At the DFT (r2SCAN) level, Hf2CuAu3 (space group P4mm) shows a formation energy of -0.48 eV per atom.
According to DFT (r2SCAN), Sm2O2S (space group P-3m1) has a formation energy of -3.44 eV per atom. As measured, Sm2O2S (P-3m1) has a formation enthalpy of -1747 kJ/mol (powder, average of compiled experimental values).
At the DFT (r2SCAN) level, Sr3Ru(CN)3 (space group P63/m) shows a formation energy of -0.69 eV per atom.
At the r2SCAN+rVV10 level, TaSe4Cl6 (space group P-1) shows a formation energy of -0.94 eV per atom.
At the DFT (r2SCAN) level, HfRuRhSn (space group I-4m2) shows a formation energy of -0.72 eV per atom.
According to MS2, RuIn3 (space group P42/mnm) has a formation energy of -0.18 eV per atom.
According to DFT (r2SCAN), Sm6Co2Ga (space group Immm) has a formation energy of -0.18 eV per atom.
According to r2SCAN+rVV10, Ca5Bi2As (space group Pnma) has a formation energy of -1.17 eV per atom.
At the r2SCAN+rVV10 level, La6OsCl11 (space group C2/m) shows a formation energy of -2.43 eV per atom.
At the MS2 level, Zr5Sn3 (space group P63/mcm) shows a formation energy of -0.69 eV per atom. As measured, it has a formation enthalpy of -570 kJ/mol.
At the DFT (r2SCAN) level, SmCu4Ag (space group F-43m) shows a formation energy of -0.21 eV per atom.
At the PBE0 level, C15 ZrV2 shows a formation energy of -0.06 eV per atom.